Task: estimate the PBEsol result for GaAl2P2As (P3m1).
Answer: volume 21.3 Å³ per atom

Task: estimate the PET-OMAD-S (machine-learned potential) result for Mo3TiC4 (C2/m).
Answer: volume 10.1 Å³ per atom

Q: What does PET-OMat-S (machine-learned potential) give for Pb4SnSe5 (I4/mmm)?
A: The volume is 29.6 Å³ per atom.

Task: estimate the PBE+D3(BJ) result for BiAl2PO8 (P222).
Answer: volume 15.5 Å³ per atom

Task: estimate the PET-OMat-S (machine-learned potential) result for wolframite-type ScTaO4 (P2/c) (+1.6% biaxial strain in the (100) plane).
Answer: volume 12.1 Å³ per atom

Q: What does BLYP+D4 give for cubic lanthanum aluminate (Pm-3m) (+0.75% equibiaxial strain in (001))?
A: The volume is 11.1 Å³ per atom.
Experiment gives unstrained LaAlO3 (Pm-3m) a volume of 11.08 Å³/atom (diffraction).

Q: What does PBEsol give for NiRuSi2 (P2_1)?
A: The volume is 12.0 Å³ per atom.

Task: estimate the PBEsol result for Li2Mn2CoO8 (C2/m) (+1% biaxial strain in the (001) plane) (remark: doubtful).
Answer: volume 10.1 Å³ per atom

Task: estimate the PBEsol result for alpha-lithium nitride.
Answer: volume 10.9 Å³ per atom
Experiment gives Li3N (P6/mmm) a volume of 11.36 Å³/atom (diffraction).

Q: What does PBEsol give for Zn2CoTi (P4/mmm)?
A: The volume is 13.0 Å³ per atom.

Task: estimate the PBE result for NbSiC2 (P3m1) (-0.8% equibiaxial strain in (0001)).
Answer: volume 12.3 Å³ per atom

Q: What does PBEsol give for In3AsSb2 (Imm2)?
A: The volume is 32.1 Å³ per atom.

Task: estimate the PBEsol result for Pt4GeSi3 (Pm) (+1% equibiaxial strain in (010)).
Answer: volume 15.3 Å³ per atom

Task: estimate the MACE-MPA-0 (machine-learned potential) result for NbSiAs (P4/nmm).
Answer: volume 16.4 Å³ per atom
Measurements on NbSiAs (P4/nmm) find a volume of 16.04 Å³/atom (diffraction).

Task: estimate the MACE-MPA-0 (machine-learned potential) result for MoWB4 (P-3m1).
Answer: volume 9.3 Å³ per atom

Task: estimate the SevenNet-l3i5 (machine-learned potential) result for In2AuPtGe2 (R-3m) (-1.6% axial strain in the [11-20] direction).
Answer: volume 22.2 Å³ per atom

Q: What does PBE give for silicon carbide (P6_3mc) (+1.6% equibiaxial strain in (0001))?
A: The volume is 10.8 Å³ per atom.
Measurements on unstrained SiC (R3m) find a volume of 10.34 Å³/atom (diffraction).

Task: estimate the r2SCAN result for Pb2Ge5Si5 (P3m1) (+0.8% equibiaxial strain in (0001)).
Answer: volume 24.5 Å³ per atom

Q: What does LAK give for WTiHfSi6 (P2)?
A: The volume is 14.6 Å³ per atom.

Q: What does MACE-MPA-0 (machine-learned potential) give for NbRuSr2O6 (I4/m) (-1.6% equibiaxial strain in (001))?
A: The volume is 12.9 Å³ per atom.

Q: What does PBE give for NiCo5Fe6 (Pmmm) (+1.6% axial strain in the [010] direction)?
A: The volume is 11.6 Å³ per atom.

Q: What does CHGNet 0.3.0 (machine-learned potential) give for rutile TiO2 (P42/mnm) (-2% uniaxial strain along [100])?
A: The volume is 10.6 Å³ per atom.
In the lab, unstrained TiO2 (P42/mnm) shows a volume of 10.41 Å³/atom (diffraction).

Task: estimate the r²SCAN+D3(BJ) result for cubic aluminum phosphide (under an applied pressure of 6 GPa).
Answer: volume 19.2 Å³ per atom

Q: What does MACE-MPA-0 (machine-learned potential) give for MoW2Si6 (C222)?
A: The volume is 13.4 Å³ per atom.